Calculated properties

hexagonal MgCo6Si6 (space group P6/mmm, hexagonal) by DFT (PBE) → average volume per atom 11.9 Å³ per atom
orthorhombic ScZr2Si3 (space group Cmcm, orthorhombic) by DFT (PBE) → shear modulus G 81 GPa, elastic modulus (E) 200 GPa
tetragonal Cd2BP5 (space group I-4, tetragonal) by DFT (PBE) → average volume per atom 19.1 Å³ per atom
Be2(BO3)F·H2O (space group P1) by DD-r2SCANH → DD-r2SCANH minimum direct gap minus fundamental gap 0.00 eV
orthorhombic Ca2LuRuO6 (space group Pna2_1, orthorhombic) by r2SCAN meta-GGA → formation enthalpy -2.72 eV/atom
orthorhombic HfZr5Pt3 (space group Fmmm, orthorhombic) by r2SCAN meta-GGA → net magnetic moment μ 0.00 μB/atom
tetragonal CaNi4Ge2 (space group I4/mcm, tetragonal) by r2SCAN meta-GGA → formation enthalpy -0.39 eV/atom
Na2BiSb (space group P212121) by r2SCAN+rVV10 → net magnetic moment μ 0.00 μB/atom
triclinic CrVMo2O6 (space group P1, triclinic) by r2SCAN+U → mass density 5.92 g cm⁻³, decomposition energy ΔE_d (compound minus competing phases) 25 meV per atom
monoclinic LuBiO3 (space group P2_1/m, monoclinic) by r2SCANh → calculated minimum direct band gap 3.68 eV, mass density 10.27 g cm⁻³
monoclinic CuCoO(AsO4) (space group C2/c, monoclinic) by r2SCAN+U → calculated minimum direct band gap 1.10 eV
BaCeO3 (space group Pnma), no spin by r2SCAN meta-GGA → average volume per atom 17.1 Å³ per atom; vs expt.: BaCeO3 (Pnma): volume 17.01 Å³/atom (diffraction)
vacancy-ordered double perovskite Rb2SnCl6 (space group Fm-3m), gap: HSE06, wavelength: 589, thickness: 500 by r2SCAN with independent particles and HSE06's gap, at 589 nm → n at 589 nm (for ħω < direct E_g) 1.74, optical birefringence at λ = 589 nm (provided ħω is below the direct bandgap) 0.000
monoclinic ScAsO4·H2O (space group C2/c, monoclinic) by DD-r2SCANH with spin-orbit coupling → DD-r2SCANH minimum direct gap minus fundamental gap 0.00 eV
GaRuO4 (space group P21/c) by r2SCAN meta-GGA → calculated minimum direct band gap 0.50 eV
rhombohedral CeYb4O5 (space group R-3m, rhombohedral) by r2SCAN+U → formation enthalpy -3.23 eV/atom
Pm2Y2S3F2 (space group R-3m) by r2SCAN+rVV10 → average volume per atom 19.4 Å³ per atom
rhombohedral RbNi3BiS2 (space group R-3m, rhombohedral) by r2SCAN+rVV10 (remark: the magnetic order is undecided) → net magnetic moment μ 0.17 μB/atom
spinel MnFe2O4, start: HSE06 by G0W0@HSE06 → G0W0 quasiparticle band gap with an HSE06 starting point 2.29 eV, spin-conserving E_g^dir (G0W0/HSE06) 2.29 eV, CBM exchange splitting (G0W0, HSE06 starting point) 2.12 eV, energy separation between spin-up and spin-down valence band maxima from one-shot GW on HSE06 1.09 eV; vs expt.: MnFe2O4 (Fd-3m): optical gap 1.5 eV (nanostructure, 6 nm, diffuse reflectance)
orthorhombic Rb3Mg2HgBi3 (space group Cmme, orthorhombic) by r2SCAN+rVV10 → net magnetic moment μ 0.00 μB/atom
orthorhombic SrCaTiO4 (space group Cmcm, orthorhombic) by r2SCAN meta-GGA → mass density 3.73 g cm⁻³, crystal binding energy relative to isolated atoms 6.16 eV/atom
Eu2CrO4 (space group I4/mmm) by r2SCAN+rVV10 → maximum atomic magnetic moment μ_max 6.34 μB, magnetic polarization J 0.00 T, unsigned degree of spin polarisation at E_F 0.0 %, min(E_non-FM) − E_FM -29 meV per magnetic atom
K2PdBr5 (space group P4/mcc) by r2SCAN+rVV10 → formation enthalpy -1.18 eV/atom
tetragonal LiLuO2 (space group I4_1/amd, tetragonal) by DD-r2SCANH with spin-orbit coupling → DD-r2SCANH minimum direct gap minus fundamental gap 0.00 eV